DFT results

At the PBEsol level, TiNbVN3 [Imm2, no. 44] shows a density of states within about 0.2 eV of the Fermi level of 0.554 states/eV per atom. According to LDA (VWN), Cu2InAl3 [Fmm2, no. 42] has a density of states within about 0.2 eV of the Fermi level of 0.349 states/eV per atom. According to optB88-vdW, 1T-NiTe2 [P-3m1] has a density of states within about 0.2 eV of the Fermi level of 0.551 states/eV per atom, a mean Fermi velocity of 5.639 10⁵ m/s, a Drude plasma energy (mean over directions) of 5.026 eV, a Drude plasma energy (in the basal plane) of 5.121 eV, a Drude plasma energy (along c) of 4.828 eV and a resistivity times mean free path, ρλ (mean over directions) of 13.11 10⁻¹⁶ Ω m². According to MS2, Sr2PdZnSi6 [Cm] (at 5 GPa) has a density of states within about 0.2 eV of the Fermi level of 0.211 states/eV per atom. According to PBE, FeCo3 [Pm-3m, no. 221] has a density of states within about 0.2 eV of the Fermi level of 1.046 states/eV per atom, a spin polarisation near the Fermi level of -55.73 % and a largest spin moment on one atom of 2.554 μB. At the PBEsol level, ScFeBC [P4mm, no. 99] shows a density of states within about 0.2 eV of the Fermi level of 0.605 states/eV per atom, a spin polarisation near the Fermi level of -49.98 % and a largest spin moment on one atom of 1.478 μB. According to PBE, HfTiSi4 [Amm2, no. 38] has a density of states within about 0.2 eV of the Fermi level of 0.232 states/eV per atom. At the PBE level, LaMnSbO [P4/nmm, no. 129] (at the lattice parameters of LaZnSbO) shows a density of states within about 0.2 eV of the Fermi level of 0.612 states/eV per atom, a spin polarisation near the Fermi level of -14.93 % and a largest spin moment on one atom of 3.565 μB. Experimentally, unstrained LaMnSbO (P4/nmm) has an ordered moment of 3.45 μB (for Mn, 1.5 K, neutron powder diffraction). According to revPBE, Pd2SnGe [Pmn2_1, no. 31] (-3% uniaxial deformation along [100], cell otherwise fixed) has a density of states within about 0.2 eV of the Fermi level of 0.241 states/eV per atom. According to PBEsol, rock-salt indium(III) arsenide [Fm-3m, no. 225] has a density of states within about 0.2 eV of the Fermi level of 0.565 states/eV per atom and a mean Fermi velocity of 8.501 10⁵ m/s. At the MS2 level, iridium (20 GPa) shows a density of states within about 0.2 eV of the Fermi level of 0.799 states/eV per atom and a mean Fermi velocity of 8.706 10⁵ m/s. According to r2SCAN, Ag5PdSn2 [Pmm2, no. 25] has a density of states within about 0.2 eV of the Fermi level of 0.277 states/eV per atom. According to PBEsol, CaZrPb2Si2 [Imm2] has a density of states within about 0.2 eV of the Fermi level of 0.591 states/eV per atom. According to r2SCAN, C40 tantalum digermanide (+3% uniaxial deformation along [0001], cell otherwise fixed) has a density of states within about 0.2 eV of the Fermi level of 0.398 states/eV per atom. According to PBEsol, In2AlNSb2 [I-4m2, no. 119] has a density of states within about 0.2 eV of the Fermi level of 0.344 states/eV per atom. According to LDA, Cd4SeTe3 [P4/mmm] has a density of states within about 0.2 eV of the Fermi level of 0.457 states/eV per atom.